Task: estimate the PET-OMat-S+D3(BJ) (machine-learned potential) result for hafnium oxide (P42/nmc).
Answer: atomic volume 11.0 Å³ per atom
Experimentally, HfO2 (P21/c) has a volume of 11.53 Å³/atom (diffraction).

Q: What does PBEsol+D3 give for cadmium chloride (R-3m)?
A: The atomic volume is 23.7 Å³ per atom.
When CdCl2 (R-3m) is measured, the volume is 24.94 Å³/atom (diffraction).

Task: estimate the PET-MAD-S 1.6 (machine-learned potential) result for GaInNAs (P3m1).
Answer: atomic volume 19.0 Å³ per atom

Q: What does PET-OMat-S (machine-learned potential) give for CuCo (R-3m)?
A: The atomic volume is 11.3 Å³ per atom.